Computed values

1. Ga2Al3As5 [P1], Al_Ga^{0} defect (site 1 of 2), 30-atom supercell, elemental reference states: PBE+D3(BJ) (remark: doubtful: it includes the strain energy of another functional's geometry) energy of formation -0.23 eV
2. BiSbTe3, freestanding sheet: HSE06@PBE ionization potential (IP) 5.43 eV
3. SrCu2S2 [I4/mmm], N_S defect, on 1 of 10 sublattice sites: DFT-PBEsol (remark: doubtful) net μ_spin per cell 0.303 μB, largest local magnetic moment (spin contribution) 0.057 μB
4. alpha-cristobalite SiO2 [P41212], (100) surface, 5.0 Å film: DFT-PBE surface formation energy 0.81 J/m^2; vs experiment: SiO2 (phase not stated): mean surface energy = 0.3 J/m²
5. Cd2P3I(001) [C2/c], 14.7 Å slab: SCAN (remark: doubtful: it includes the strain energy of another functional's geometry) surface formation energy 0.77 J/m^2
6. InN [F-43m], neutral Cu interstitial, 32-atom cell, N-rich: DFT-PBEsol (remark: doubtful) energy of formation 2.38 eV
7. Al2AsSb(11-20) [R3m], 8.5 Å slab: hybrid DFT (HSE06) calculated minimum direct band gap 1.959 eV
8. AuCu [Pmmn], (100) surface, 4.2 Å film: DFT-PBEsol vacuum work function 4.90 eV
9. CaCu2Si2(100) [I4/mmm], 8.1 Å slab: DFT (r2SCAN) calculated electronic band gap 0.00 eV
10. GaInSb2 [P3m1], (11-20) surface, 4.5 Å film: LAK conduction band minimum below the vacuum level 3.67 eV
11. SrAu2O4 [I4_1/a], V_Au^{0} defect, 28-atom supercell, elemental reference states: MACE-MPA-0 (machine-learned potential) energy of formation 3.46 eV
12. C40 TaSi2 [P6222], (0001) surface, 11.0 Å film: DFT-PBE electronic density of states near the Fermi level (within about 0.2 eV) 0.736 states/eV per atom
13. LaRhSi3 [I4mm]: DFT-PBE a-axis length 4.293 Å, lattice constant c 9.897 Å, mass density 5.936 g cm⁻³, mean NN distance 2.552 Å, closest atom–atom distance 2.398 Å; vs experiment: a = 4.269, c = 9.836 Å (BaNiSn3-type tetragonal, 300 K, powder X-ray diffraction)
14. V6CoNi [Pm-3]: AM05 electronic density of states near the Fermi level (within about 0.4 eV) 1.097 states/eV per atom
15. NbS(11-20) [P-6m2], 9.8 Å slab: DFT-PBEsol vacuum work function 4.16 eV
16. ferroelectric LiNbO3 [R3c]: HSE06@PBE calculated minimum direct band gap 5.493 eV; vs experiment: smallest direct gap = 4.3 eV (single crystal, 298 K, direct transition)